Hg3AsSe4I [P63mc], freestanding sheet, 1 layer / PBE+D3(BJ) (remark: doubtful) / electron affinity 3.9 eV
CdHgZnSe3(11-20) surface [P3m1], 4.2 Å film / PW91 / electron affinity 3.9 eV
w-BN [P63mc], (10-10) surface, 8.8 Å film / GGA-PBEsol / electron affinity 2.7 eV [measured: BN (cubic, F-43m): electron affinity -0.3 eV]
zircon (ZrSiO4), (110) surface plane, 9.4 Å film / HSE06@PBE / electron affinity 2.7 eV
ordered Ga0.6Al0.4P(010) surface [Cm], 7.7 Å film / PBE+D4 / electron affinity 4.2 eV
thallium indium diselenide (TlInSe2) [I4/mcm], (101) surface plane, 5.1 Å film / LDA / electron affinity 3.9 eV
AgBiO2 [C2/m], (010) surface, 5.3 Å film / HSE06 / electron affinity 3.1 eV
Zn2PBr [R3m], freestanding sheet, 3 layers / revPBE+D3(BJ) (remark: doubtful) / electron affinity 4.1 eV
BaHgO2(11-20) surface [R-3m], 6.3 Å film / PBE0@PBE / electron affinity 1.5 eV
wurtzite zinc sulphide(10-10) surface [P63mc], 9.8 Å film / optB86b-vdW / electron affinity 3.8 eV [measured: ZnS (phase not stated): electron affinity 3.9 eV (300 K)]
silicon carbide (SiC) [P-6m2], freestanding sheet, 2 layers / rev-vdW-DF2 (remark: doubtful) / electron affinity 3.4 eV [measured: SiC (phase not stated): electron affinity 4 eV]
CaGa2As2 [R-3m], (11-20) surface, 4.0 Å film / GGA-PBEsol / electron affinity 3.1 eV
HfSnO4(010) surface [P21/m], 5.2 Å film / GGA-PBEsol / electron affinity 4.2 eV
ordered W0.5Mo0.5Te2 [Pmma], freestanding sheet, 2 layers / vdW-DF / electron affinity 4.0 eV
BaClBr(100) surface [P4/nmm], 9.9 Å film / PBE0@PBE / electron affinity 1.4 eV
AgAlSSe [Cc], (010) surface, 8.2 Å film / r²SCAN / electron affinity 3.7 eV
InAl2P2As [Imm2], (100) surface, 8.0 Å film / PBE0@PBE / electron affinity 3.5 eV
scheelite-type yttrium orthovanadate(001) surface [I41/a], 5.6 Å film / GGA-PBEsol / electron affinity 4.1 eV
vacancy-ordered double perovskite cesium hexabromostannate(111) surface, 12.5 Å film / PBE+D3 / electron affinity 4.6 eV
hexagonal cadmium sulphide(11-20) surface, 8.4 Å film / PBE0@PBE / electron affinity 3.7 eV [measured: CdS (P63mc): electron affinity 4.8 eV (single crystal, photoemission)]
HfTiO4, (100) film, about 8 Å thick, with S for the outermost O / GGA-PBE / electron affinity 4.4 eV
aluminium fluoride (AlF3), freestanding sheet / PW91 / electron affinity 2.3 eV
Ta2Mo2O11 [R-3m], freestanding sheet, 1 layer / PBE+D3(BJ) / electron affinity 5.9 eV
rock-salt LiCl [Fm-3m], (110) surface, 16.1 Å film / rSCAN / electron affinity 1.2 eV